At the r²SCAN+U level, MgCrO4 (space group I-4) shows a calculated energy gap of 3.2 eV.
At the r2SCAN meta-GGA level, TiMoB8 (space group Pmmm) shows an incompressibility of 256 GPa.
At the HSE06 hybrid DFT level, BiCsF₇Lu (space group Imma) shows a calculated energy gap of 6.4 eV.
According to r²SCAN+U, CoGe₂O₆Sr (space group P6₃) has a theoretical density of 4.99 g cm⁻³.
According to r2SCAN meta-GGA, Cl₃LiMn (space group P1̄) has a formation energy from the elements of -1.8 eV atom⁻¹.
According to r²SCAN+D4, arsenic trifluoride (space group P2₁3) has a formation energy from the elements of -2.3 eV atom⁻¹.
According to evGW0, NaBiS2 (space group I41/amd) has a calculated energy gap of 1.4 eV. Experimentally, NaBiS2 (alloy, Fm-3m) has a band gap of 1.4 eV (nanostructure, optical absorption).
According to r2SCAN meta-GGA, Ca₆NiSnZn (space group Immm) (no spin) has a formation energy from the elements of -0.3 eV atom⁻¹.
According to DFT (PBE), GePdSc (space group P6̄2m) has a magnetic moment of 0.0 Bohr magnetons per atom.
According to HSE06 hybrid DFT, CsInSn₂Te₆ (space group P1) has a calculated energy gap of 1.7 eV.
At the a learned potential, which relaxed it where DFT didn't level, AsFeNiO₅ (space group C2/c) shows an equilibrium volume predicted by a machine-learned interatomic potential of 11.52 Å³ per atom, a formation energy after relaxation with a machine-learned potential only of -1.531 eV atom⁻¹ and an energy above the convex hull after relaxation with a machine-learned potential alone of 26 meV atom⁻¹.
According to r²SCANh, half-Heusler LiMgSb has a calculated direct band gap of 2.85 eV, a theoretical density of 3.50 g cm⁻³ and an energy relative to competing phases of -85 meV atom⁻¹.